1. In2BaAs2 in P2/m: hybrid DFT (HSE06) calculated width of the largest electronic gap close to EF 0.652 eV, calculated highest occupied to lowest unoccupied eigenvalue gap 0.652 eV
2. TiAg2MgSe4 in I-4: optB86b-vdW calculated minimum direct band gap 1.410 eV
3. AlGa4N2As3 in R3m, (11-20) surface plane, 5.5 Å thick film: HISS calculated minimum direct band gap 1.540 eV
4. IrTa in I41/amd, (100) surface plane, 9.7 Å thick film: DFT (PBEsol) surface energy σ 3.26 J m⁻²
5. Rh2UGe2 in P4/nmm: r2SCAN+SOC (remark: not the ground state) density of states within about 0.2 eV of the Fermi energy 0.944 states/eV per atom, largest single-site spin moment (m_max) 2.234 μB, magnitude of the largest atomic orbital magnetic moment 1.388 μB
6. Sc5Co2Te in Fmmm: WC density of states within about 0.4 eV of the Fermi energy 0.985 states/eV per atom
7. TeO2 in Ima2: HISS calculated minimum direct band gap 4.723 eV; vs observed: TeO2 (alpha-TeO2 (paratellurite), P41212): smallest direct gap 3.79 eV (powder, diffuse reflectance spectroscopy)
8. MgNiO3 in Pnma: DFT (r2SCAN) lattice parameter along the a axis 5.105 Å, cell parameter along the b axis 7.071 Å, unit cell dimension c 4.858 Å, ρ_calc 4.962 g/cm³, mean nearest-neighbour (NN) spacing 1.903 Å, shortest interatomic distance d_min 1.863 Å
9. Al4Ga3ZnSr2 in P-4m2, Au_Ga defect (4-fold site), 1 out of 12: optB86b-vdW density of states within about 0.4 eV of the Fermi energy 0.273 states/eV per atom
10. SnCu2S3 in Fdd2, (010) surface plane, 17.1 Å thick film: mBEEF conduction band minimum below the vacuum level 5.06 eV
11. CaRhN in P4/mmm, F substituting for N, 1 in 8: hybrid DFT (HSE06) density of states within about 0.4 eV of the Fermi energy 0.332 states/eV per atom
12. Ba2Sr2CuAgSb2 in P-4m2: DFT (r2SCAN) threshold energy for strong absorption (10 per micrometer) 0.751 eV, reflectance at 589 nm 36.81 %, 589 nm refractive index 3.025, extinction coefficient at 589 nm 1.718, 193 nm refractive index 0.856, extinction coefficient at 193 nm 1.458